Calculated properties

Pt4GeSi3 [Pm], +0.5% biaxial strain in the (010) plane
functional: PBE+rVV10L
density of states within about 0.2 eV of the Fermi level: 0.235 states/eV per atom

6H-silicon carbide [P6₃mc], initially P63mc
functional: DFT-PBEsol
volume: 10.4 Å³/atom
experiment: volume 10.36 Å³/atom (6-layer polytype, diffraction)

tetragonal In₂NP [P-4m2]
functional: revPBE
volume: 21.7 Å³/atom

Mg6S5Se [P3m1], +2% biaxial strain in the (10-10) plane, other dimensions held
functional: SevenNet-0 (machine-learned potential)
energy relative to the unstrained cell: 6.787 meV/atom
mean in-plane stress, positive in tension: 2.208 GPa

hafnium titanium sulfide (Hf₂TiS₆), sheet
functional: vdW-DF
electron affinity: 5.67 eV

HgGeSeTe [P4/mmm]
functional: DFT (LDA)
elastic constant C13: 34.29 GPa
elastic constant C33: 116.9 GPa
elastic constant C44: 16.82 GPa
Poisson's ratio (Hill average): 0.313
longitudinal speed of sound in a polycrystal: 3.585 km/s
transverse speed of sound in a polycrystal: 1.871 km/s

SrTi2HfO6 [P4/mmm]
functional: DFT-PBEsol
bulk modulus: 196 GPa

hexagonal indium gallium aluminum oxide (In₂GaAlO₆) [P-6m2], ε_biax = +1% in the (0001) plane, all other strains zero
functional: MACE-MPA-0 (machine-learned potential)
energy relative to the unstrained cell: 2.758 meV/atom
mean in-plane stress, positive in tension: 3.716 GPa

monoclinic Mo₃NbC₂N₂ [Pm]
functional: optB88-vdW
remark: doubtful: it includes the strain energy of another functional's geometry
formation energy: -0.47 eV/atom

trigonal In₆P₂As₃Sb [P3m1], under biaxial strain of +3% in the (0001) plane
functional: PET-OMAD-S (machine-learned potential)
energy relative to the unstrained cell: 9.770 meV/atom
mean in-plane stress, positive in tension: 2.217 GPa

rhombohedral Ga₂TeSe [R3m]
functional: r2SCAN+D3(BJ)
volume: 27.4 Å³/atom

monoclinic AuAsP₂Se₇ [C2]
functional: SevenNet-l3i5+D3(BJ) (machine-learned potential)
formation energy: 0.04 eV/atom

moschelite (mercurous iodide)
functional: PET-OMAD-S+D3(BJ) (machine-learned potential)
remark: without LO-TO splitting
highest zone-center phonon: 184 cm-1
experiment: highest zone-centre phonon 194 cm⁻¹ (Raman and infrared spectroscopy)

rhombohedral TiNb₄CN₄ [R3m]
functional: PET-OMat-S (machine-learned potential)
bulk modulus: 273 GPa

trigonal Ge₂Si [P3m1]
functional: GFN1-xTB (tight binding)
elastic constant C33: 132.7 GPa
elastic constant C44: 33.33 GPa
Poisson's ratio (Hill average): 0.286
Vickers hardness (empirical estimate): 5.536 GPa
longitudinal speed of sound in a polycrystal: 5.479 km/s
transverse speed of sound in a polycrystal: 2.999 km/s

rhombohedral SnSi₆Ge₇ [R3m], -1% axial strain in the [0001] direction
functional: DFT-PBEsol
lattice constant a: 3.975 Å
lattice constant c: 67.63 Å
density: 4.283 g/cm³
mean distance to the nearest neighbour: 2.397 Å
shortest distance from Ge to its first shell of neighbours: 2.364 Å
longest distance from Ge to its first shell of neighbours: 2.616 Å

SrSnS3 [Pnma], +1.5% uniaxial strain along [100]
functional: DFT-PBEsol
longest distance from Sn to its first shell of neighbours: 2.625 Å
mean transverse strain: -0.474 %

NiAl [R-3m]
functional: DFT-PBEsol
elastic Debye temperature: 489.9 K

CsLiCaF4 [P4/mmm]
functional: DFT-PBE
calculated smallest direct gap: 4.473 eV

trigonal scandium aluminum nitride (ScAlN₂) [P3m1]
functional: GW (G₀W₀@PBE)
calculated smallest direct gap: 4.306 eV

Sr2RuSnO6 [C2/m], -1% biaxial strain in the (100) plane
functional: DFT-PBE
density of states within about 0.2 eV of the Fermi level: 0.487 states/eV per atom
spin polarisation near the Fermi level: -99.83 %
largest spin moment on one atom: 1.395 μB
energy relative to the unstrained cell: 2.597 meV/atom
mean in-plane stress, positive in tension: -3.048 GPa

rhombohedral intermetallic AlCu [R-3m]
functional: PET-OMat-S (machine-learned potential)
volume: 13.6 Å³/atom
experiment: AlCu (C2/m): volume 14.03 Å³/atom (diffraction)

tetragonal lanthanum tantalate (LaTaO₄) [P-4m2]
functional: DFT (LDA)
calculated band gap: 1.85 eV

SnGeO4 [Cmmm]
functional: DFT-PBE
lowest optical phonon at the zone centre (negative if imaginary): 35.59 cm⁻¹